DFT results

DFT (PBEsol) predicts that W3Mo2 (Fmmm) (-2% biaxial strain in the (001) plane) has a unit cell dimension a of 3.082 Å, a lattice parameter b of 4.363 Å, a lattice parameter c of 22.64 Å, a calculated density of 16.21 g/cm^3, an avg. NN distance rNN of 2.671 Å and a smallest first-neighbour distance of molybdenum of 2.671 Å.
PBE+D3(BJ) predicts that AlB2N3 (Amm2) has a unit cell dimension a of 6.701 Å, a lattice parameter b of 2.698 Å, a lattice parameter c of 14.44 Å, a calculated density of 2.305 g/cm^3 and an avg. NN distance rNN of 1.546 Å.
DFT (PBE) predicts that MgZnW2O8 (P2, no. 3) (+2% biaxial strain parallel to (001)) has a unit cell dimension a of 4.833 Å, a lattice parameter b of 5.896 Å, a lattice parameter c of 4.913 Å, a calculated density of 6.943 g/cm^3, an avg. NN distance rNN of 1.892 Å and a smallest first-neighbour distance of magnesium of 2.071 Å.
r2SCAN+D3(BJ) gives Hf3S2Se3Te (P3m1, no. 156) (-1.2% biaxial strain parallel to (0001)) a unit cell dimension a of 3.687 Å, a lattice parameter c of 18.73 Å, a calculated density of 7.262 g/cm^3, an avg. NN distance rNN of 2.620 Å, a smallest first-neighbour distance of sulfur of 2.536 Å and a largest S–ligand distance in the first coordination shell of 2.540 Å.
DFT (PBEsol) predicts that CuPt-ordered In0.5Ga0.5P (under 0.5 GPa pressure) has a unit cell dimension a of 3.989 Å, a lattice parameter c of 19.64 Å, a calculated density of 4.537 g/cm^3, an avg. NN distance rNN of 2.397 Å, a smallest first-neighbour distance of phosphorus of 2.343 Å and a largest P–ligand distance in the first coordination shell of 2.536 Å.
DFT (PBE) predicts that Pb5S3Se2 (Imm2) has a unit cell dimension a of 4.302 Å, a lattice parameter b of 21.54 Å, a lattice parameter c of 6.110 Å, a calculated density of 7.568 g/cm^3 and an avg. NN distance rNN of 2.980 Å.
r2SCAN+D3(BJ) gives realgar (AsS) (P21/c, no. 14) a unit cell dimension a of 6.593 Å, a lattice parameter b of 13.53 Å, a lattice parameter c of 9.753 Å, a calculated density of 3.565 g/cm^3, an avg. NN distance rNN of 2.239 Å and an angle β between the conventional lattice vectors a and c of 113.5 deg. In the lab, it shows a = 9.33, b = 13.568, c = 6.593 Å (realgar (alpha-As4S4), monoclinic, 303 K, X-ray powder diffraction, on the paper's own axes) and a density of 3.48 g/cm³ (realgar, specific gravity).
DFT (PBEsol) gives NbTi3C4 (Pmmm) (+1.2% biaxial strain in the (001) plane) a unit cell dimension a of 3.108 Å, a lattice parameter b of 4.388 Å, a lattice parameter c of 6.093 Å, a calculated density of 5.686 g/cm^3, an avg. NN distance rNN of 2.169 Å and a smallest first-neighbour distance of titanium of 2.159 Å.
DFT (PBE) predicts that Zr5NiPb3 (P63/mcm, no. 193) has a unit cell dimension a of 8.777 Å and a lattice parameter c of 5.931 Å.
DFT (PBEsol) predicts that ZrNbN2 (P4/mmm, no. 123) (+1% axial strain in the [001] direction) has a unit cell dimension a of 3.151 Å, a lattice parameter c of 4.515 Å, a calculated density of 7.861 g/cm^3, an avg. NN distance rNN of 2.228 Å, a smallest first-neighbour distance of zirconium of 2.228 Å and a largest Zr–ligand distance in the first coordination shell of 2.257 Å.
PBE+U gives Gd2Ni12As4P3 (P-6) a unit cell dimension a of 9.241 Å and a lattice parameter c of 3.793 Å.
DFT (PBEsol) gives Sr2TiNbO6 (P4/mmm, no. 123) a unit cell dimension a of 3.959 Å, a lattice parameter c of 7.919 Å, a calculated density of 5.512 g/cm^3, an avg. NN distance rNN of 2.121 Å, a smallest first-neighbour distance of oxygen of 1.964 Å and a largest O–ligand distance in the first coordination shell of 1.996 Å.
DFT (PBEsol) predicts that Mn2PtGa (Pmmm, no. 47) has a unit cell dimension a of 2.748 Å, a lattice parameter b of 3.755 Å, a lattice parameter c of 5.250 Å, a calculated density of 11.49 g/cm^3, an avg. NN distance rNN of 2.620 Å and a smallest first-neighbour distance of manganese of 2.615 Å.
PBE+U predicts that Li4Cu2Mn2O7 (C2/m) has a unit cell dimension a of 10.06 Å, a lattice parameter b of 5.861 Å, a lattice parameter c of 5.105 Å and an angle β between the conventional lattice vectors a and c of 109.3 deg.
DFT (PBE) gives FeNi2TeO6 (R3) (+2% biaxial strain in the (0001) plane) (remark: not the ground state) a unit cell dimension a of 5.334 Å, a lattice parameter c of 13.65 Å, a calculated density of 5.878 g/cm^3, an avg. NN distance rNN of 2.038 Å, a smallest first-neighbour distance of iron of 2.012 Å and a largest Fe–ligand distance in the first coordination shell of 2.213 Å.
r2SCAN meta-GGA gives 211 MAX phase Zr2AlC a unit cell dimension a of 3.319 Å, a lattice parameter c of 14.59 Å, a calculated density of 5.285 g/cm^3 and an avg. NN distance rNN of 2.486 Å. Experimentally, it has a = 3.323, c = 14.57 Å (powder XRD) and a density of 5.3 g/cm³ (theoretical density from lattice parameters).